Computed values

| Formula | Space group | Case | Method | Result | experiment |
|---|---|---|---|---|---|
| Pt6Ag2B | Fm-3m | - | DFT-PBEsol | formation energy from the elements -0.1 eV per atom | - |
| GeO₂ (germania) | Ima2 | - | DFT (LDA) | theoretical smallest valence-to-conduction band gap at the same k-point 3.786 eV | GeO2 (rutile, P42/mnm): band gap = 4.68 eV (10 K, optical absorption) |
| GaAl2As2Sb | I-4m2 | at 1.5 GPa | PET-OMat-S (machine-learned potential) | mean phonon thermal conductivity κph at a temperature of 300 K 27.28 W m-1 K-1; phonon thermal conductivity κph in the plane normal to c at 300 K 30.27 W m-1 K-1; isotropic average of the lattice thermal conductivity tensor at 300 K in the absence of isotopic disorder 27.66 W m-1 K-1 | - |
| Sn₂HfGeN₄ | Cm | - | hybrid DFT (HSE06) | atomic volume 15 A^3/atom | - |
| Al₄TiO₈ | C2/m | - | rigid-ion Morse (force field) | modulus of rigidity (Hill average) 92.58 GPa; isotropic Young's modulus in the Voigt–Reuss–Hill (VRH) scheme 239.3 GPa; Poisson's ratio (Voigt–Reuss–Hill average) 0.292; aggregate compressional wave velocity VP 9.251 km/s; shear sound speed (polycrystalline) 5.011 km/s; θD^el 777.1 K | - |
| AlBAs₂ | R3m | - | PET-MAD-S 1.6+D3(BJ) (machine-learned potential) | mean phonon thermal conductivity κph at a temperature of 300 K 83.22 W m-1 K-1; phonon thermal conductivity κph in the plane normal to c at 300 K 81.56 W m-1 K-1; c-axis phonon thermal conductivity κph at T = 300 K 86.53 W m-1 K-1; isotropic average of the lattice thermal conductivity tensor at 300 K in the absence of isotopic disorder 84.09 W m-1 K-1 | - |
| CoNbO₃ | R3̄ | - | GW (G0W0@r2SCAN) | theoretical smallest valence-to-conduction band gap at the same k-point 0.558 eV | - |
| CoNi₃ | I4/mmm | - | r2SCAN+rVV10 | magnetic moment 1.0 μ_B/atom | CoNi3 (Fm-3m): saturation moment per atom = 0.9 μB (extrapolated to 0 K and infinite field, magnetic induction) |